Calculated properties

| Crystal | Symmetry | System | Functional | Remark | Result | expt. |
|---|---|---|---|---|---|---|
| PtMnP | F-43m, no. 216 | - | r2SCAN meta-GGA | - | lowest zone-centre optic mode frequency (negative when imaginary) 199.7 cm⁻¹ | - |
| Sn6Ge5Si | Cm, no. 8 | - | PET-OMat-S (machine-learned potential) | - | heat of formation 0.07 eV/atom | - |
| AlScN2 | P4/mmm, no. 123 | -2.4% biaxial strain parallel to (100) | HSE06 hybrid DFT | - | computed Eg (direct) 1.591 eV | - |
| Ni8Mg2P | P4/mmm, no. 123 | - | DFT (PBE) | - | heat of formation -0.23 eV/atom | - |
| CuO | Fm-3m, no. 225 | - | MACE-MPA-0 (machine-learned potential) | - | heat of formation -0.55 eV/atom | CuO (tenorite, C2/c): formation enthalpy = -157.3 kJ/mol (298 K) |
| Cd5Pd5Sr2 | P-6m2, no. 187 | -1.2% biaxial strain parallel to (0001) | PET-OMAD-S (machine-learned potential) | - | total energy per atom referenced to zero strain 2.509 meV/atom; direction-averaged in-plane stress σip (positive for tension) -1.656 GPa | - |
| TiHfCN | R3m | +0.75% shear strain between [1-100] and [0001] | DFT-LDA | - | electronic density of states near the Fermi level (within about 0.2 eV) 0.300 states/eV per atom; ⟨vF⟩ 6.610 10⁵ m/s | - |
| HgCl | I41/amd | - | DFT (PBEsol) | - | density 7.863 g/cc; average nearest-neighbour interatomic distance 2.658 Å; unit-cell parameter a 6.427 Å; average distance from the Hg site to its 2 nearest neighbors 2.658 Å | HgCl (tetragonal, I4/mmm): density = 7.19 g/cm³ (298 K, X-ray density) |
| AlIn4P5 | Imm2, no. 44 | -0.8% biaxial strain parallel to (100) | PET-OMat-S (machine-learned potential) | - | total energy per atom referenced to zero strain 1.316 meV/atom; direction-averaged in-plane stress σip (positive for tension) -1.049 GPa | - |
| Fe2AsSb | Amm2 | +3% biaxial strain in the (001) plane | DFT (PBEsol) | - | magnetization M 0.58 μ_B/atom | - |
| CdAg2Mg | Fm-3m, no. 225 | - | DFT (PBEsol) | - | electronic density of states near the Fermi level (within about 0.2 eV) 0.261 states/eV per atom; ⟨vF⟩ 13.77 10⁵ m/s; isotropic shear modulus μ (Hill approximation) 24.66 GPa; Hill Young's modulus EH 67.50 GPa; elastic tensor component C11 92.98 GPa; elastic tensor component C12 81.92 GPa | - |
| Ge-I | - | - | DFT (PBE) | - | average volume per atom 23.9 A^3/atom | volume = 22.63 Å³/atom (diffraction) |
| WMoSe4 | - | sheet, +2% biaxial strain in its plane | HSE03 | - | E_vac − E_CBM 3.87 eV | - |
| IrLiF6 | R-3, no. 148 | - | DFT (PBE) | - | density 4.742 g/cc; average nearest-neighbour interatomic distance 1.932 Å; unit-cell parameter a 5.263 Å; c lattice constant 13.71 Å; average distance from the Ir site to its 6 nearest neighbors 1.915 Å | a = 5.061, c = 13.626 Å (299 K, synchrotron powder XRD) |
| Nb2MoWS8 | - | sheet | DFT-LDA | - | E_vac − E_CBM 6.12 eV | - |
| TiO2 | Fd-3m, no. 227 | +1.2% biaxial strain parallel to (001) | DFT (PBE) | doubtful | direction-averaged hole mass mh (harmonic mean) 1.304 m_e | unstrained TiO2 (anatase, I41/amd): hole mass = 0.8 m_e |